GaAlO3 [R3c], +0.5% uniaxial strain along [1-100] by HSE06 => computed smallest direct gap 5.836 eV [lab value: GaAlO3 (alloy, R-3c): band gap = 6.45 eV (film, XPS energy-loss onset)]
Fe2Pt3Ni3 [P-4m2] by EAM (force field) => volume 12 Å³/atom
MnHfO3 [R3c], +1.5% biaxial strain in the (0001) plane by PBE => largest spin moment on one atom 4.393 μB, mean in-plane stress, positive in tension 4.345 GPa
ScAlO3 [Cm] by rigid-ion Morse (force field) => volume 11 Å³/atom [lab value: ScAlO3 (Pnma): volume = 9.30 Å³/atom (diffraction)]
WNb<sub>3</sub> [P4/mmm], +0.8% isotropic strain within the (100) plane by PET-OMat-S (machine-learned potential) => energy relative to the unstrained cell 0.526 meV/atom, mean in-plane stress, positive in tension 0.700 GPa
RuNiAl<sub>2</sub> [P4/mmm], uniaxial strain ∥ [100]: -1.5% by WC => computed band gap 0.0 eV
MoFeSn [P6<sub>3</sub>/mmc], -1% isotropic strain within the (0001) plane by PBEsol => magnetic moment 0.0 μB/atom
AuO<sub>2</sub> [I4<sub>1</sub>/amd] by PBEsol (remark: doubtful: it includes the strain energy of another functional's geometry) => energy relative to the Cmcm structure 47.38 meV/atom